[PBE] Hf₂ZrNbO₈ (space group No. 25): lattice constant a = 3.595 Å, lattice constant b = 3.595 Å, lattice constant c = 10.41 Å, density = 8.255 g/cm³, mean distance to the nearest neighbour = 2.063 Å, shortest distance from Nb to its first shell of neighbours = 2.045 Å
[r2SCAN] B₂CoNi (space group No. 123): net moment = 0.21 μB/atom
[PBEsol] Fe₂CoPtNi₄ (space group No. 25), +1.5% [010] uniaxial strain: net moment = 1.29 μB/atom
[PBE] NaSr₂LaTi₄O₁₂ (space group No. 111), (001) plane strained biaxially by -1.6%: volume = 11.8 Å³/atom
[PBEsol] IrRuNiAl₃ (space group No. 156): density = 9.361 g/cm³, mean distance to the nearest neighbour = 2.522 Å, lattice constant a = 4.170 Å, lattice constant c = 5.100 Å, mean distance from the Ru site to its 8 nearest neighbours = 2.551 Å
[PBEsol] Zr₂Se₃S, freestanding sheet, strained +3% along both in-plane axes: mean distance to the nearest neighbour = 2.630 Å, height between the outermost atoms = 3.096 Å, shortest distance from Zr to its first shell of neighbours = 2.565 Å, longest distance from Zr to its first shell of neighbours = 2.714 Å
[SevenNet-0 (machine-learned potential)] Na₃N (space group No. 191), under +3.38% shear between [0001] and [11̄00]: energy relative to the unstrained cell = 1.086 meV/atom, shear stress = 0.496 GPa
[PET-OMat-S (machine-learned potential)] zinc-blende InSb (space group No. 216), (001) plane strained biaxially by +3%: lowest optical phonon at the zone centre (negative if imaginary) = 154.6 cm⁻¹
[LDA] CrSBr (space group No. 59), +1.6% [001] uniaxial strain, lateral dimensions fixed (remark: doubtful: the gap is so narrow that the bands may be crossed or inverted): computed band gap = 0.05 eV; vs experiment: unstrained CrSBr (FeOCl-type layered, Pmmn): band gap 1.54 eV (scanning tunnelling spectroscopy)
[PBE] Na₃Pb₂ (space group No. 12) (remark: doubtful): density of states within about 0.2 eV of the Fermi level = 0.296 states/eV per atom
[PBE] CsCl-type CsAu: hole mass (harmonic mean over directions) = 0.232 m_e
[HSE06@PBE] RbLiTa2O6 (space group R3), on the lattice of KLiTa2O6: computed band gap = 4.63 eV
[PBE] CdHgMg₂Se₄ (space group No. 25): lattice constant a = 4.340 Å, lattice constant b = 8.672 Å, lattice constant c = 6.057 Å, density = 4.935 g/cm³, mean distance to the nearest neighbour = 2.623 Å, shortest distance from Cd to its first shell of neighbours = 2.679 Å
[HSE06] TaVSe₅ (space group No. 107): largest spin moment on one atom = 1.370 μB
[vdW-DF-cx] TlSe-type InGaTe2 (space group I4/mcm) (remark: doubtful: it includes the strain energy of another functional's geometry): energy relative to the P3m1 structure = -22.73 meV/atom
[PBEsol] SrAl₂ZrO₆ (space group No. 155) (remark: doubtful): hole mass (harmonic mean over directions) = 1.931 m_e
[PBEsol0] pyrite-type MgTe₂ (space group No. 205): computed band gap = 2.50 eV
[PBEsol] Pb3Ti2SnO9 (space group P4mm): energy of formation = -2.10 eV/atom
[PET-OMAD-S+D3(BJ) (machine-learned potential)] BiSbSeTe₂ (space group No. 6) (remark: without LO-TO splitting): top optical phonon = 166 cm-1
[PBE] Pt₃Zn₂Al (space group No. 123), lattice parameters set to Ni₃Zn₂Al values (remark: doubtful: the k-mesh, or the interpolation on it, may be too coarse): density of states within about 0.2 eV of the Fermi level = 0.249 states/eV per atom
[r2SCAN] Mo3Sb2 (space group R-3m), at 3 GPa: volume = 19.2 Å³/atom
[HSE06@PBE] MgH4ZnO4 (space group P2/m): computed smallest direct gap = 5.195 eV
[r2SCAN] AuSbTeSe (space group R3m): energy of formation = -0.05 eV/atom
[PBEsol] Mn₅B₂Si (space group No. 140): net moment = 0.86 μB/atom; vs experiment: saturation moment per atom 0.7664 μB (polycrystal, 5 K, SQUID magnetometry)
[PET-OMat-S (machine-learned potential)] VNb (space group No. 11): energy of formation = 0.08 eV/atom
[LDA] SnGeO₄ (space group No. 65), +2.4% [010] uniaxial strain: computed band gap = 0.82 eV
[HSE06] HfSnS4 (space group P3m1): computed band gap = 2.06 eV
[PET-OMat-S (machine-learned potential)] Al4PAs2Sb (space group Pmm2): volume = 24.3 Å³/atom
[vdW-DF-cx] Mg₂PI (space group No. 160): elastic constant C33 = 35.33 GPa, elastic constant C44 = 3.34 GPa, Poisson's ratio (Hill average) = 0.357
[PBE] HfZrS₂Se₂, freestanding sheet, strained +1% along both in-plane axes: electron affinity = 5.23 eV
[PBEsol] NbN (space group Fm-3m): energy of formation = -1.20 eV/atom; vs experiment: NbN (phase not stated): formation enthalpy -236.4 kJ/mol (298.15 K)
[WC] Na₂SiO₃ (space group No. 36), (010) plane strained biaxially by +1% (remark: doubtful): hole mass (harmonic mean over directions) = 3.175 m_e